According to PBE0, orthorhombic perovskite scandium orthoaluminate has a calculated widest gap near the Fermi level of 7.317 eV and a calculated gap between filled and empty levels of 7.317 eV. According to r²SCAN, trigonal GaAlN2 (space group P3m1, #156) has a calculated widest gap near the Fermi level of 2.919 eV and a calculated gap between filled and empty levels of 2.919 eV. According to PW91, Al_Pb (site 3 of 5) in monoclinic Pb5Zr3Ti2O15 (PZT 60/40) (space group Cm, #8) (sublattice concentration 1/5) has a calculated widest gap near the Fermi level of 1.470 eV and a calculated gap between filled and empty levels of 0.602 eV. At the LAK level, a neutral P interstitial in In3Al2P4As (space group Cm) (30-atom cell) shows a calculated widest gap near the Fermi level of 1.245 eV and a calculated gap between filled and empty levels of 0.000 eV. Experimentally, undoped Ba2ZrTiO6 (alloy, Pm-3m) has a band gap of 3.3 eV (diffuse reflectance). According to HSEsol, Sr substituting for Ba in Ba2ZrTiO6 (space group P4mm) (1 in 6) has a calculated widest gap near the Fermi level of 4.015 eV and a calculated gap between filled and empty levels of 4.015 eV. Experiment gives undoped HfO2 (monoclinic, P21/c) a band gap of 5.7 eV. According to WC, Sn_Hf in t-hafnium(IV) oxide (sublattice concentration 1/8) has a calculated widest gap near the Fermi level of 4.102 eV and a calculated gap between filled and empty levels of 4.102 eV. According to HSE06@PBE, Vac_Li^0 in a sheet of LiOH (anhydrous lithium hydroxide) (supercell of 24 atoms) has a calculated widest gap near the Fermi level of 3.334 eV, a calculated gap between filled and empty levels of 2.339 eV, a net spin moment of the cell of 1 μB and a largest spin moment on one atom of 0.288 μB. At the HSE level, Br_Se in trigonal HfZr2S5Se (space group P3m1, #156) (sublattice concentration 1/4) shows a calculated widest gap near the Fermi level of 1.056 eV and a calculated gap between filled and empty levels of 0.000 eV. At the HSE06@PBE level, trigonal W2Mo2SSe7 (space group P3m1, #156) shows a calculated widest gap near the Fermi level of 1.123 eV and a calculated gap between filled and empty levels of 1.123 eV. According to rSCAN, Se_Te (next to 3 Cd and 1 Zn) in trigonal CdZnTe2 (space group P3m1, #156) (sublattice concentration 1/18) has a calculated widest gap near the Fermi level of 1.212 eV and a calculated gap between filled and empty levels of 1.212 eV. At the GGA-PBEsol level, Sc_Hf in tetragonal HfZrO4 (hafnium zirconate) (space group I-4m2, #119) (sublattice concentration 1/5) shows a calculated widest gap near the Fermi level of 3.996 eV and a calculated gap between filled and empty levels of 0.000 eV. As measured, WSSe (P3m1) has an optical gap of 1.84 eV (film, 1 layer, photoluminescence band centre). At the HSE03 level, WSSe (space group P-3m1) shows a calculated widest gap near the Fermi level of 1.112 eV and a calculated gap between filled and empty levels of 1.112 eV.